Calculated properties

LDA+SOC run on PdGa6 (#123) finished: N(E) within ~0.2 eV of EF = 0.328 states/eV per atom
GLLB-SC run on α-quartz GeO2 (P3121), +0.75% uniaxial strain along [1-100] finished: CBM effective mass = 0.47 m₀
DFT (PBEsol) run on TaP (#194) finished: C13 = 32.86 GPa, C33 = 454.2 GPa, C44 = 25.97 GPa, polycrystalline Poisson's ratio ν (Hill average) = 0.394
HSEsol run on Hg2Be2SeTe3 (#156), under biaxial strain of +1.6% in the (10-10) plane finished: theoretical electronic band gap = 0.17 eV
EAM (force field) run on Ta7Co (#229) finished: bulk modulus K = 175 GPa
r2SCAN+rVV10 run on Sc2GeAt2 (#166), under biaxial strain of -3% in the (0001) plane finished: theoretical electronic band gap = 0.00 eV
HSE06+D3 run on RuO4 (#121) finished: unit cell dimension a = 4.531 angstrom, c-axis lattice parameter = 8.135 angstrom, density = 3.282 g/cm3, average nearest-neighbor distance ⟨dNN⟩ = 1.670 angstrom [measured: RuO4 (monoclinic, C2/c): density = 3.29 g/cm³ (relative density)]
r2SCAN+rVV10 run on InFeGaF6 (C2) finished: magnetic moment = 0.44 Bohr magnetons per atom
DFT (PBEsol) run on CdY2Cu2 (P4/mbm) finished: N(E) within ~0.2 eV of EF = 0.868 states/eV per atom
DFT (r2SCAN) run on Sc6SnGeN (#216) (remark: doubtful: it includes the strain energy of another functional's geometry) finished: formation enthalpy = -0.89 eV/atom
rev-vdW-DF2 run on CS2 (#136) finished: mean atomic volume = 26.6 Å3/atom
DFT (r2SCAN) run on Ni6ZnSn (#187) finished: unit cell dimension a = 5.155 angstrom, c-axis lattice parameter = 4.131 angstrom, density = 9.368 g/cm3, average nearest-neighbor distance ⟨dNN⟩ = 2.501 angstrom
PET-OMat-S (machine-learned potential) run on Mn7Pb (#225) finished: lowest zone-center optical phonon frequency (negative if imaginary) = 85.79 1/cm
MACE-MPA-0 (machine-learned potential) run on Ta3Ti5 (#155) finished: mean atomic volume = 17.8 Å3/atom
rev-vdW-DF2 run on cinnabar-type HgSe (#154), sheared by +1.2% between the [11-20] and [1-100] axes finished: median photon energy hν for optical transitions = 2.928 eV, E_strain = 0.179 meV/atom, σ_shear = 0.180 GPa
rSCAN run on InAlPSb (#115), at the lattice parameters of GaAlPSb finished: theoretical Eg^dir = 0.575 eV
PBEsol+DMFT run on Mg2RuAl (#194) finished: long-time d-shell moment in the paramagnet (maximum over sites) = 0.073 μB, highest instantaneous on-site magnetic moment of the d electrons = 1.296 μB, quasiparticle mass renormalization = 1.084
PET-MAD-S 1.6 (machine-learned potential) run on MgLi2SiS4 (#121) finished: mean atomic volume = 20.0 Å3/atom
DFT (PBEsol) run on Ni12AlSb3 (#123) finished: mean atomic volume = 12.1 Å3/atom
DFT (r2SCAN) run on Mg2Sc6O (#225), under biaxial strain of -3% in the (110) plane finished: density = 3.087 g/cm3, average nearest-neighbor distance ⟨dNN⟩ = 2.408 angstrom, shortest Mg–X distance (X in the first shell) = 3.120 angstrom, longest center-to-vertex distance in the Mg coordination polyhedron = 3.267 angstrom, strain perpendicular to the (110) plane = 1.583 %
DFT (r2SCAN) run on Fe4Rh5Zn (#123) finished: N(E) within ~0.2 eV of EF = 0.485 states/eV per atom, electron spin polarization in an energy window around EF = -68.26 %, maximum spin magnetic moment on a single atom = 3.402 μB
rVV10 run on C16H8F6O6S2 (#2), at 1 GPa finished: mean atomic volume = 10.5 Å3/atom [measured: C16H8F6O6S2 (P-1) at ambient pressure: volume = 11.34 Å³/atom (100 K, diffraction)]
DFT (PBEsol) run on stannite-type CuMn2InSe4 (#121) finished: CBM effective mass = 0.26 m₀
DFT (r2SCAN) run on Zn4P (#221) finished: N(E) within ~0.2 eV of EF = 0.359 states/eV per atom